Task: estimate the PET-OMat-S (machine-learned potential) result for Sr$_8$PtAu in C2/m.
Answer: average volume per atom 47 Å^3/atom

Q: What does r2SCAN give for BaMnRhP2 in I-4m2?
A: The average volume per atom is 19 Å^3/atom.

Task: estimate the PBEsol result for Li3TaO4 in C2/m (-2% biaxial strain in the (001) plane).
Answer: average volume per atom 9 Å^3/atom
When unstrained Li3TaO4 (C2/c) is measured, the volume is 9.39 Å³/atom (diffraction).

Task: estimate the HSE06 result for Cd$_2$GeSiAs$_4$ in I$\bar{4}$2m.
Answer: average volume per atom 25 Å^3/atom